With r²SCAN, we obtain for the (001) face of In4BaGe2 (P42/mnm) (8.9 Å thick layer) a mean nearest-neighbour (NN) spacing of 2.947 Å, a distance between the top and bottom atomic planes of the slab of 7.056 Å and a minimum nearest-neighbour distance of 2.820 Å.

With HSE, we obtain for Hf substituting for Y in Mg3Y3Rh2Zn (P31m) (1 in 9) (remark: doubtful: it includes the strain energy of another functional's geometry) an energy of substitution of 0.7 eV.

Calculations on the (11-20) surface of KZnP (P63/mmc) (4.0 Å film) with GAM yield a theoretical smallest valence-to-conduction band gap at the same k-point of 1.142 eV.

With HSE, we obtain for a neutral Si-on-Zn antisite (site 2 of 3) in La2Zn4Al3Si (P-4m2) (40-atom cell, from the pure elements) (remark: doubtful: it includes the strain energy of another functional's geometry) an energy of formation of 0.1 eV.

Calculations on Ti3Ta5C8 (C222) with r²SCAN yield a cell parameter a of 6.249 Å, a unit-cell edge length b of 8.828 Å and a lattice parameter c of 6.243 Å.

With GGA-PBEsol, we obtain for neutral antisite Yb on the Mg sublattice in SnMgYb (P31m) (relative to the pure elements, supercell of 27 atoms) an energy of formation of 0.2 eV.

Calculations on an In-for-Cu substitution in chalcopyrite GaCuTe2 (site fraction 1/8) with HSE (remark: doubtful: it includes the strain energy of another functional's geometry) yield an energy of substitution of 2.3 eV.

With r²SCAN, we obtain for hcp Rb a cell parameter a of 5.085 Å and a lattice parameter c of 8.504 Å.

Calculations on Mn substituting for Ni in NiO (R-3m) (1 in 14) with HSE yield a theoretical widest band gap in the vicinity of the Fermi level of 3.358 eV, a theoretical E_LUMO − E_HOMO of 3.358 eV, a net spin magnetic moment per cell of 3 μ_B and a maximum local spin moment of 4.292 μ_B. As measured, undoped NiO (R-3m) has a band gap of 4.0 eV (powder, O K-edge x-ray emission and absorption).

Calculations on a Zr-for-Sc substitution in InScGe2O7 (C2) (site fraction 1/4) with r²SCAN yield a cell parameter a of 6.740 Å, a unit-cell edge length b of 8.770 Å, a lattice parameter c of 4.926 Å, a mean dopant–neighbour distance over the 6 closest atoms of 2.110 Å and a volume change per atom of 1.373 %.

Calculations on the (100) face of TiZrSr2O6 (I4/m) (11.2 Å thick layer) with HSE yield an ionisation energy of 7.1 eV.

Calculations on Al3B2P4As (Cm) with GGA-PBEsol yield an arithmetic mean of the Voigt and Reuss shear moduli of 64.41 GPa, a modulus of elasticity (Hill average) of 160.0 GPa, a ν (Hill average) of 0.242, a theoretical Vickers hardness (Hv, empirical model) of 9.725 GPa and a polycrystalline longitudinal elastic wave velocity vl of 7.985 km/s.

Calculations on neutral antisite P on the Zn sublattice in Zn3BaP3 (Pm-3n) (relative to the pure elements, supercell of 28 atoms) with r²SCAN yield an energy of formation of 0.6 eV.

Calculations on Al2Ga8RhIr (I422) with rev-vdW-DF2 (remark: doubtful: it includes the strain energy of another functional's geometry) yield a formation enthalpy of -0.3 eV/atom.

Calculations on Al6P5Sb (P3m1) with r²SCAN yield a theoretical E_LUMO − E_HOMO of 0.144 eV and a theoretical widest band gap in the vicinity of the Fermi level of 0.229 eV.

Calculations on a 2D slab of o-SiP2 (Pnma) (layer count 2) with HSE06+D3(BJ) yield a theoretical bandgap energy of 2.0 eV. Measurements on bulk SiP2 (Pnma) find an optical gap of 2.06 eV (5.5 K, A-exciton photoluminescence).

Calculations on the (101) surface of Y5CuGa4 (P4/mmm) (6.8 Å film) with GGA-PBEsol yield an electron work function of 3.6 eV.

Calculations on a neutral Pb interstitial in Ba2PbB6O12 (R-3) (42-atom cell, from the pure elements) with LDA (remark: doubtful: it includes the strain energy of another functional's geometry) yield an energy of formation of 1.7 eV.

Calculations on a P-for-O substitution in RuO3 (P6322) (site fraction 1/18) with HSE03 yield a N(E) within ~0.4 eV of EF of 0.339 states/eV per atom.

With mBEEF, we obtain for the (101) face of PdRu4Si5 (P4/mmm) (11.4 Å thick layer) an electron work function of 4.8 eV.

Calculations on the (001) face of TiK2Br4I2 (C2/m) (18.7 Å thick layer) with HSE yield a surface energy of 0.0 J/m².

With GGA-PBEsol, we obtain for Au6Ca3Si5Ge (Fmm2) a theoretical bandgap energy of 0.0 eV.

With r²SCAN, we obtain for BiSb3V4O16 (P2) (remark: doubtful: two programs disagree under PBEsol) an electron effective mass of 1.48 mₑ.

Calculations on ZnAg2La6 (P-3m1) with HSE yield a N(E) within ~0.2 eV of EF of 0.932 states/eV per atom.

With HSE12+SOC, we obtain for a (110) thin film of InZnSr4 (approximately 8 Å thick, with Al on the outermost In sites) an electron work function of 2.8 eV.

Calculations on the (100) face of Bi2Ag2Sr (P4/nmm) (4.7 Å thick layer) with r²SCAN yield a mean nearest-neighbour (NN) spacing of 2.906 Å, a distance between the top and bottom atomic planes of the slab of 3.321 Å and a minimum nearest-neighbour distance of 2.819 Å.

Calculations on the (10-11) surface of RhPt (R-3m) (9.4 Å film) with r²SCAN+SOC yield an electron work function of 5.4 eV.

With HSE, we obtain for the (100) face of PtNa2S2 (Cmc21) (3.6 Å thick layer) a theoretical smallest valence-to-conduction band gap at the same k-point of 2.039 eV.

Calculations on a P-for-Te substitution in Pd5ScTe (P4/mmm) (site fraction 1/4) with GGA-PBEsol yield an energy of substitution of -0.6 eV.

With HSE12, we obtain for Si3GeC4 (Amm2) an electron effective mass of 0.35 mₑ.

Calculations on Pt2V3Ti3 (R32) with rev-vdW-DF2 yield a formation enthalpy of -0.6 eV/atom.

With r²SCAN+rVV10, we obtain for a Si-for-Ga substitution in 2H-GaS (site fraction 1/16) an energy of substitution of 2.0 eV.